hexagonal CdCaOS (No. 186) by SCAN => calculated lowest direct bandgap 2.177 eV
hexagonal SrBaO$_{2}$ (No. 187), uniaxial [11$\bar{2}$0] strain of +2%, laterally clamped by HSE06@PBE => calculated lowest direct bandgap 4.458 eV
Al3Cu3SeS5 (P31m) by HISS => calculated lowest direct bandgap 2.893 eV, directionally averaged hole effective mass (harmonic mean) 0.977 m₀
monoclinic AgCuC$_{8}$N$_{6}$ (No. 8) by r²SCAN0 => calculated lowest direct bandgap 5.137 eV
rhombohedral C$_{5}$As$_{4}$ (No. 161) by MN12-SX => calculated lowest direct bandgap 2.793 eV
monoclinic HfGe$_{2}$Si$_{3}$N$_{8}$ (No. 9) by HSE06 => calculated lowest direct bandgap 4.534 eV
Lu2Si2O7 (C2/m), +3.38% shear strain between [001] and [010] by HSE06 => calculated lowest direct bandgap 6.493 eV, elastic strain energy 3.613 meV/atom, stress in shear 2.714 GPa; vs observed: unstrained Lu2Si2O7 (C2/m): optical gap = 7.15 eV (10 K, exciton peak in synchrotron VUV luminescence excitation)
monoclinic Ga$_{4}$CaO$_{7}$ (No. 15), +1.5% [100]/[010] shear strain by MS-B86bl (remark: doubtful: the cell may not be fully relaxed) => calculated lowest direct bandgap 3.099 eV
monoclinic HgNa$_{2}$SiSSe$_{3}$ (No. 8), lattice fixed to that of Ag$_{2}$HgSiSSe$_{3}$ by r²SCANh => calculated lowest direct bandgap 2.186 eV, optical transition energy (median) 6.500 eV
rhombohedral bismuth scandium oxide (No. 160) by PBEsol => calculated lowest direct bandgap 1.433 eV
trigonal Zn$_{4}$CdMgTe$_{6}$ (No. 156) by PBE0-1/3 => calculated lowest direct bandgap 3.066 eV
monoclinic Sn$_{3}$Zr$_{2}$Se$_{10}$ (No. 12) by rSCAN => calculated lowest direct bandgap 0.810 eV
trigonal Zn$_{5}$MgS$_{3}$Te$_{3}$ (No. 156) by HSE06 => calculated lowest direct bandgap 1.169 eV
monoclinic Ge$_{2}$H$_{12}$B$_{2}$N$_{2}$ (No. 14), external pressure of 2 GPa by LC-ωPBE => calculated lowest direct bandgap 9.914 eV
fluorite-type tin(IV) oxide (No. 225) by LAK => calculated lowest direct bandgap 2.388 eV; vs observed: SnO2 (rutile, P42/mnm): band gap = 3.7 eV
trigonal Zn$_{4}$HgCdS$_{6}$ (No. 156) by PBEsol => calculated lowest direct bandgap 0.733 eV
orthorhombic CaZrO3 (Pnma), at 4 GPa by PBEsol => calculated lowest direct bandgap 4.066 eV
tetragonal MgCu$_{2}$Cl$_{4}$ (No. 121) by HSE06 => calculated lowest direct bandgap 3.426 eV
PbSiP2 (P3m1) by LAK => calculated lowest direct bandgap 1.424 eV
tetragonal Cu$_{2}$BeF$_{4}$ (No. 121) by optB88-vdW => calculated lowest direct bandgap 0.326 eV
monoclinic Hg$_{2}$Cd$_{5}$STe$_{6}$ (No. 8) by HSE06 => calculated lowest direct bandgap 0.961 eV
triclinic C$_{8}$H$_{12}$O$_{4}$ (No. 2), external pressure of 6 GPa by DD-r²SCANH => calculated lowest direct bandgap 6.802 eV
trigonal C$_{6}$H$_{10}$O$_{3}$ (No. 145), external pressure of 6 GPa by rVV10 => calculated lowest direct bandgap 4.216 eV
triclinic Tl$_{2}$GeSe$_{3}$ (No. 2) by HSE06 => calculated lowest direct bandgap 1.660 eV; vs observed: band gap = 1.7 eV (triclinic)
AlIn2Se3 (P1), +2.4% uniaxial strain along [010] by GW (G0W0@r²SCAN) => calculated lowest direct bandgap 1.920 eV
monoclinic K$_{2}$TeBr$_{4}$I$_{2}$ (No. 12) by HSEsol => calculated lowest direct bandgap 2.754 eV
tetragonal CaSrTe$_{4}$ (No. 125) by GW (G0W0@r²SCAN) => calculated lowest direct bandgap 2.141 eV, optical transition energy (median) 4.905 eV
orthorhombic GaY$_{2}$ScN$_{4}$ (No. 65), lattice fixed to that of ScIn$_{2}$GaN$_{4}$ by B1WC => calculated lowest direct bandgap 1.331 eV
rhombohedral Cd$_{2}$Pb$_{2}$S$_{3}$Se (No. 160), lattice fixed to that of Pb$_{2}$Zn$_{2}$S$_{3}$Se by HSE06 => calculated lowest direct bandgap 1.625 eV
KBe4As3 (P4/mmm) by sX-LDA => calculated lowest direct bandgap 1.263 eV
trigonal V$_{2}$Ag$_{2}$MgBaO$_{8}$ (No. 147) by PBE0 => calculated lowest direct bandgap 5.403 eV
Hf3ZrO8 (Amm2), +2% biaxial strain in the (001) plane by TM => calculated lowest direct bandgap 4.149 eV